Simulation summary

With PBEsol, we obtain for Fe₅Co₃PtNi (P4mm) (-1.5% uniaxial strain along [110]) a DOS within ~0.2 eV of E_F of 0.866 states/eV per atom, a spin polarization around the Fermi energy of -59.11 %, a largest local magnetic moment (spin contribution) of 2.704 μB, a strain energy of 1.361 meV/atom and a longitudinal stress in uniaxial tension (+) or compression (−) of -2.501 GPa.

Calculations on Cu2B2SSe3 (P1) (C2 order with 50% unlike pairs) with MACE-MPA-0+D3(BJ) (machine-learned potential) yield a volume per atom of 16.2 Å³/atom.

With MACE-MPA-0 (machine-learned potential), we obtain for InMoN₂ (R3̄m) a ΔH_f of 0.11 eV/atom.

With r2SCAN, we obtain for MoZr₅N₅ (C2/m) a crystallographic density D_x of 7.343 g/cm³, an average distance from each atom to its closest neighbor of 2.222 Å, an a-axis length of 10.08 Å, a lattice constant b of 4.583 Å, a c of 6.435 Å and a lattice parameter β (conventional cell) of 108.9 degrees.

With HSE06+D3(BJ), we obtain for CH₇N₇O₄ (Pc) (at 1 GPa) a calculated direct gap E_g,dir of 3.921 eV.

Calculations on CsPo (F4̄3m) with PBEsol (remark: without LO-TO splitting) yield an ω_max(Γ) of 51 cm-1.

With HSE06+D3, we obtain for CS₂ (P4₂/mnm) an electron band mass of 1.54 mₑ.

Calculations on Ni₃AgSn₂Sb (Cm) (at 4 GPa) with LAK yield a calculated band gap E_g of 0.00 eV.

With HSE06+D3(BJ), we obtain for Pd₃TaTeSe₇ (Pm) (+2.4% uniaxial strain along [001], other dimensions held) a calculated band gap E_g of 0.00 eV.

Calculations on V₄CrIr₅ (P4/mmm) with TPSS yield a DOS within ~0.2 eV of E_F of 1.064 states/eV per atom.

Calculations on SrMgSn2O6 (R3) with MACE-MPA-0 (machine-learned potential) yield a bulk elastic modulus of 116 GPa.

With LDA, we obtain for wurtzite ZnSe (started as wurtzite) (remark: doubtful: it includes the strain energy of another functional's geometry) a ΔH_f of -0.64 eV/atom. When ZnSe (F-43m) is measured, the formation enthalpy is -160 kJ/mol, or -0.85 eV/atom (298 K, thermochemical tables).

Calculations on BaTi₂AlO₆ (Cm) (+2% uniaxial strain along [001], other dimensions held) with HSE06 yield a calculated band gap E_g of 1.80 eV.

With LDA, we obtain for MoSiC₂ (P4̄m2) (at 5 GPa) a lowest optical phonon frequency at Γ (imaginary shown as negative) of 197.9 cm-1.

With HSE06, we obtain for VGa₂O₄ (Imma) a net magnetization of 0.43 μB/atom.

Calculations on SrMgSn₂Se₄ (Imma) (Imma order with 46% unlike pairs) with PBEsol yield a volume per atom of 26.2 Å³/atom.

Calculations on Ti₃Fe₃CN₅ (P3m1) with OFR2 yield a net magnetization of 0.53 μB/atom.

With PBEsol+DMFT, we obtain for LaRhNiSnSb (P4/nmm) (-1% biaxial strain in the (100) plane) a max. long-lived d moment (PM state) of 0.147 μB, a maximum instantaneous local moment of a d shell of 1.175 μB and a quasiparticle mass enhancement of 1.157.

Calculations on B5PAs2Sb2 (Imm2) with PBEsol yield a volume per atom of 14.8 Å³/atom.

Calculations on Ta2CrFe (Pm-3m) with PBEsol (remark: doubtful) yield a net magnetization of 0.03 μB/atom.

Calculations on BaTa₄C₆ (P4/mmm) (+2% uniaxial strain along [110]) with r2SCAN yield a calculated band gap E_g of 0.00 eV.

With PBEsol, we obtain for ScCrIr₆ (P4/mmm) (on the lattice of TiCrIr6) a DOS within ~0.2 eV of E_F of 0.640 states/eV per atom.

With HSE06, we obtain for NiAs-type NbS (P6₃/mmc) (+3% uniaxial strain along [1-100], other dimensions held) a calculated band gap E_g of 0.00 eV.

Calculations on Sb₂RuFeO₆ (Cm) (-1.5% uniaxial strain along [100]) with CHGNet 0.3.0 (machine-learned potential) (remark: doubtful: it relaxed to a cell whose proportions differ from the given one's by over 8%) yield a strain energy of 0.538 meV/atom and a longitudinal stress in uniaxial tension (+) or compression (−) of -0.782 GPa.